Calculated properties

formula	symmetry	case	lab value	theory	V/N [A^3/atom]
SnSi6C	P3m1, trigonal	P = 10 GPa	-	r2SCAN	17.5
SrPt4O8	R-3m	-	-	PBEsol	15.3
La3Y3InGa2Ge3	C2	+1.5% biaxial strain in the (001) plane	-	PBEsol	25.8
VNi2Zn	P4/mmm, tetragonal	-	-	PBEsol	11.5
LaGaTeSe	Pmc21	-	-	PET-OMat-S (machine-learned potential)	27.3
Zr2Ni2Sn	Cmmm	+1.5% biaxial strain in the (010) plane	unstrained Zr2Ni2Sn (P4/mbm): volume = 17.05 Å³/atom (diffraction)	HISS	17.7
TaVCo2Sb2	P-4m2	-	-	TM	16.7
ScAgZnSn	Pmmm, orthorhombic	-	-	LAK	20.4